First-principles data

| Formula | Space group | Case | Functional | Remark | Top optical phonon [cm⁻¹] | measured |
|---|---|---|---|---|---|---|
| In2N | P6_3mc | cell parameters taken from Sc2N | HSE06 | without LO-TO splitting | 338 | - |
| GaSbO4 | C2/m | - | SevenNet-l3i5 (machine-learned potential) | without LO-TO splitting | 875 | - |
| Ce3CrN | Pm-3m | cell parameters taken from Ce3AlN | r2SCAN | doubtful; without LO-TO splitting | 333 | - |
| LiBa4B3N6 | Im-3m | - | r2SCAN | without LO-TO splitting | 1647 | - |
| LiNi2Au9 | P-3m1 | cell parameters taken from LiPd2Au9 | PBEsol | without LO-TO splitting | 290 | - |
| Pb2SSe | C2/m | - | r2SCAN | without LO-TO splitting | 203 | - |
| delafossite CuGaO2 | - | - | PET-OMAD-S (machine-learned potential) | without LO-TO splitting | 696 | highest zone-centre phonon 729 cm⁻¹ (rhombohedral delafossite, Raman spectroscopy) |
| CdMgSSe | Cm | - | HSE06 | without LO-TO splitting | 320 | - |
| wurtzite GaN | P6_3mc | (11-20) biaxial strain, ε∥ = +3%, ε⊥ = 0 | r2SCAN | without LO-TO splitting | 639 | unstrained GaN (P63mc): highest zone-centre phonon 692 cm⁻¹ (300 K, inelastic x-ray scattering) |
| 1T-SiTe2 | - | - | r2SCAN+rVV10 | without LO-TO splitting | 329 | - |
| CaAl2O4 | P21/m | - | SevenNet-0 (machine-learned potential) | without LO-TO splitting | 694 | - |
| AgAl3 | Pmmm | on the lattice of NiAl3 | EAM (force field) | doubtful: it relaxed to a cell whose proportions differ from the given one's by over 8%; without LO-TO splitting | 320 | - |